DFT results

* B3 beryllium telluride, +2.25% biaxial strain in the (001) plane: PET-OMAD-S (machine-learned potential) V/N 22.7 Å^3/atom
* TaTiC (P3m1): BLYP+SOC formation enthalpy -0.63 eV atom⁻¹
* In2BP2As (I-4m2): GGA-PBEsol Debye temperature (elastic) 307.7 K
* AlSb (F-43m), +3% uniaxial strain along [001], other dimensions held: PBEsol+SOC strain energy 6.371 meV atom⁻¹, uniaxial stress (+ tensile, − compressive) 2.336 GPa
* GeSiC2 (P-6m2): PBE+D3(BJ) V/N 14.4 Å^3/atom
* BeZnSeTe (P3m1), -1.5% biaxial strain in the (0001) plane: GGA-PBEsol ε⊥ (normal to the (0001) plane) 0.695 %
* HfWC (P3m1): r²SCAN Debye temperature (elastic) 406.9 K
* 3R-copper gallium oxide: GGA-PBEsol (remark: without LO-TO splitting) top zone-centre optical mode 705 cm^-1; vs measured: highest zone-centre phonon = 729 cm⁻¹ (rhombohedral delafossite, Raman spectroscopy)